Simulation summary

tetragonal ordered Si0.5Sn0.25Ge0.25 (P-4m2, no. 115) | PBEsol | θ_D from elastic constants 372.2 K
trigonal MnFe2 (P-3m1, no. 164) | PBEsol (remark: doubtful: it includes the strain energy of another functional's geometry) | formation enthalpy 0.1 eV per atom
tetragonal BaPbTi2O6 (I4mm, no. 107) | HSE06 | calculated band gap 3.1 eV
monoclinic Al2B2N3P (Cm, no. 8) | PBEsol | atomic volume 11 Å^3/atom
NbMo5, (100) surface slab, ~8 Å thick ({111} of the parent cubic lattice), outermost Mo replaced by Re | PBE | calculated band gap 0.0 eV
ZrO2 (Pca21) | PBE | lattice constant a 5.324 Å | unit-cell parameter b 5.102 Å | c 5.130 Å; vs measured: a = 5.26, b = 5.068, c = 5.077 Å (diffraction, on the paper's own axes)
Cu3Au-type MnNi3, Cr atom occupying a Mn lattice site (Cr_Mn), 1 in every 8 substituted | PBE | lattice constant a 3.562 Å | average of the 12 shortest interatomic distances from the doping site 2.497 Å | relative change in mean atomic volume -0.362 %
tetragonal LaPtNiSi2 (I4mm, no. 107) | PET-OMat-S (machine-learned potential) | formation enthalpy -0.9 eV per atom
ordered W0.5Mo0.5Se2, P atom occupying a Se lattice site (P_Se) (next to 2 Mo and 1 W) in a sheet, 1 in every 24 substituted | WC (remark: doubtful: it includes the strain energy of another functional's geometry) | substitution energy E_sub 1.4 eV
PbFCl-type ZrOS, neutral vacancy on the Zr sublattice (V_Zr), 24-atom simulation cell | r2SCAN | calculated largest energy gap near the Fermi level 1.803 eV | calculated energy gap between occupied and unoccupied states 0.000 eV
hexagonal LaNiZn (P-62m, no. 189), (10-10) slab, film 18.9 angstroms in thickness | LDA | workfunction 3.0 eV
trigonal ordered MgS0.5Se0.25Te0.25 (P3m1, no. 156) | PBEsol | atomic volume 26 Å^3/atom
tetragonal CaPd2As2 (I4/mmm, no. 139), (100) slab, film 8.6 angstroms in thickness | PBEsol | workfunction 4.2 eV
B20 CoSi (P2_13, no. 198) | PBE | lattice constant a 4.441 Å; vs measured: a = 4.447 Å (FeSi type (B20), X-ray diffraction)
triclinic Al13In2GeP12As4 (P1, no. 1) | optB88-vdW (remark: doubtful) | largest single-site spin moment (m_max) 0.000 Bohr magnetons
Cr4MoW3N8 (P-3m1) | PBEsol (remark: doubtful) | D_calc 11.23 g/cm³ | mean nearest-neighbour distance 2.059 Å | lattice constant a 5.542 Å | c 5.381 Å | avg. distance from Mo to its 6 NNs 2.159 Å | avg. distance from W to its 6 NNs 2.153 Å
tetragonal RuIr (P4/mmm, no. 123), (110) slab, film 11.4 angstroms in thickness | PBEsol | workfunction 5.4 eV
IrO2 (P42/mnm), (001) surface, 9.5 Å film | PBEsol | mean nearest-neighbour distance 1.923 Å | distance between the top and bottom atomic planes of the slab 7.922 Å | closest atom–atom distance 1.887 Å
trigonal ordered Mg0.5Zn0.5O (P3m1, no. 156), neutral vacancy on the Mg sublattice (V_Mg) (site 3 of 4), 48 atoms per supercell, pure elements as reference | LDA | ΔE_f 9.2 eV
monoclinic ordered Sc0.8Al0.2N (C2/m, no. 12) | PBE | atomic volume 11 Å^3/atom
arsenolamprite (As), substitutional Zn atom (Zn_As), 1 in every 24 substituted | PET-OMat-S (machine-learned potential) (remark: doubtful: it includes the strain energy of another functional's geometry) | substitution energy E_sub 0.6 eV
orthorhombic MgCO3 (Pnma, no. 62), (110) slab, film 7.0 angstroms in thickness | SevenNet-0 (machine-learned potential) | γ_surf 0.6 J/m^2
monoclinic Ga2Ge2O7 (C2/c, no. 15), (001) slab, film 4.6 angstroms in thickness | PBE | calculated lowest direct bandgap 2.696 eV
orthorhombic Zn3SeTe2 (Imm2, no. 44), (100) slab, film 8.4 angstroms in thickness | HSE06@PBE | calculated lowest direct bandgap 2.762 eV